optB86b-vdW run on rhombohedral BiGeTe3 in R-3, rhombohedral finished: formation energy = -0.14 eV/atom
r²SCAN+rVV10 run on trigonal Ge2As2Te5 in P-3m1, trigonal finished: formation energy = -0.01 eV/atom
r²SCAN+U run on orthorhombic CuKO2 in Cmcm, orthorhombic finished: formation energy = -1.14 eV/atom
DFT-r2SCAN run on cubic La3Se4 in I-43d, cubic finished: formation energy = -2.31 eV/atom; vs experiment: formation enthalpy = -1340 kJ/mol, or -1.984 eV/atom (298 K)
r²SCAN+U run on 12R-Rb2LiFeF6 in R-3m finished: formation energy = -2.98 eV/atom
DFT-r2SCAN run on orthorhombic Pt3Ta in Pmmn, orthorhombic finished: formation energy = -0.76 eV/atom
DFT-r2SCAN run on ScMoSi in P-62m finished: formation energy = -0.51 eV/atom
DFT-PBEsol run on Ti2VIn in P4/mmm finished: formation energy = -0.14 eV/atom
DFT-r2SCAN run on SrY2O4 in Pnma finished: formation energy = -3.63 eV/atom
r²SCAN+U run on triclinic Cr2Ag5F12 in P-1, triclinic finished: formation energy = -2.01 eV/atom
DFT-r2SCAN run on FeCo3 in P-6m2 finished: formation energy = 0.07 eV/atom
r²SCAN+rVV10 run on rhombohedral V2Ba3O8 in R-3m, rhombohedral finished: formation energy = -3.20 eV/atom
DFT-r2SCAN run on rhombohedral Fe5Si3 in R-3m, rhombohedral finished: formation energy = -0.23 eV/atom; vs experiment: Fe5Si3 (P63/mcm): formation enthalpy = -245 kJ/mol (298 K)
DFT-r2SCAN run on Cs2K(CO3)F in C2 finished: formation energy = -2.12 eV/atom
DFT-r2SCAN run on trigonal LaSrTe2 in P-3m1, trigonal finished: formation energy = -1.93 eV/atom
DFT-r2SCAN run on MgIn2Cl4 in Pbam finished: formation energy = -1.48 eV/atom
DFT-r2SCAN run on cubic GaY3N in Pm-3m, cubic finished: formation energy = -1.12 eV/atom
DFT-r2SCAN run on Rb5Au2Bi in I4/mcm finished: formation energy = -0.43 eV/atom
DFT-r2SCAN run on cubic Ca3AsN finished: formation energy = -1.29 eV/atom
DFT-r2SCAN run on NbV2P in Cmcm finished: formation energy = -0.79 eV/atom
DFT-r2SCAN run on Sr3GeN3 in R-3 finished: formation energy = -0.80 eV/atom
DFT-r2SCAN run on Ga2GeS in I-42d finished: formation energy = -0.38 eV/atom
DFT-r2SCAN run on monoclinic Co2NiS4 in C2/m, monoclinic finished: formation energy = -0.47 eV/atom
DFT-r2SCAN run on ZrAgZn in P63/mmc finished: formation energy = -0.19 eV/atom